Calculated properties

Crystal & Symmetry & Case & Functional & Remark & Result & experiment \\
\hline
CaF$_2$ & No. 139 & neutral Ca vacancy defect, (001)-oriented, in-plane biaxial strain of +1%, supercell size 24 atoms & WC & - & total magnetic moment per cell 2 μB; maximum site-projected spin moment 0.130 μB & - \\
GaAs & - & (110) face, 4.0-Å-thick slab & DFT-r2SCAN & - & valence band maximum below the vacuum level 5.4 eV & ionisation energy = 5.5 eV (zinc blende, single crystal, (110) face, cleaved in UHV) \\
GeSi3C3Sn & P3m1 & N substituting for C (next to 4 Si), 16.7% N & DFT (LDA) & - & electronic density of states near the Fermi level (within about 0.4 eV) 0.182 states/eV per atom & - \\
MgZnSSe & P3m1 & neutral Se vacancy (next to 1 Mg and 3 Zn), 48-atom cell, from the pure elements & DFT-PBE & - & energy of formation 3.6 eV & - \\
Ni3Sn & P63/mmc & (10-10) surface, 9.1 Å film & DFT-PBEsol & - & work function φ 4.5 eV & - \\
WMoSe3Te & P3m1 & P substituting for Te, 1 in 4 & DFT-HSE06 & doubtful & total magnetic moment per cell 0.500 μB; maximum site-projected spin moment 0.092 μB & - \\
Ti$_4$Ta$_2$NbMoC$_8$ & No. 6 & - & LAK & doubtful: it includes the strain energy of another functional's geometry & enthalpy of formation -0.7 eV per atom & - \\
ferroelectric orthorhombic ZrO$_2$ & - & - & SevenNet-0 (machine-learned potential) & - & mean atomic volume 12 Å³ per atom & volume = 11.28 Å³/atom (diffraction) \\
GaSb & - & (110) face, 11.0-Å-thick slab & revPBE & - & electron affinity χ 3.9 eV & electron affinity = 4.06 eV (single crystal, (110) face, photoelectric threshold minus gap) \\
CrTaO$_4$ & No. 65 & Hf on the Ta site, 1-in-4 replacement & DFT-PBE & - & calculated HOMO-LUMO energy gap ΔE$_{HL}$ 0.000 eV & - \\
Ga7As4Sb3 & R3 & N substituting for As (site 2 of 2), 1 in 8 & DFT-PBE & - & substitutional energy 1.3 eV & - \\
Ta$_6$CN$_5$ & No. 38 & (010) face, 13.7-Å-thick slab & RPBE & - & work function φ 4.3 eV & - \\
TiNiSi & F-43m & (110) surface, 7.8 Å film & SevenNet-l3i5 (machine-learned potential) & - & surface energy γ 1.9 J/m² & - \\
GaS & No. 166 & 2D sheet, number of layers: 1 & r2SCAN+D3(BJ) & - & valence band maximum below the vacuum level 6.4 eV & GaS (P63/mmc): ionisation energy = 6.5 eV \\
ST12 Ge & - & - & GFN1-xTB (tight binding) & - & calculated largest energy gap near the Fermi level 0.536 eV; calculated HOMO-LUMO energy gap ΔE$_{HL}$ 0.536 eV & - \\
MgZn$_2$HgTe$_4$ & No. 121 & - & DFT-r2SCAN & doubtful: it includes the strain energy of another functional's geometry & alloy formation enthalpy from the I-42m parent compounds MgZn$_3$Te$_4$ and MgHg$_3$Te$_4$ 5.367 meV/atom & - \\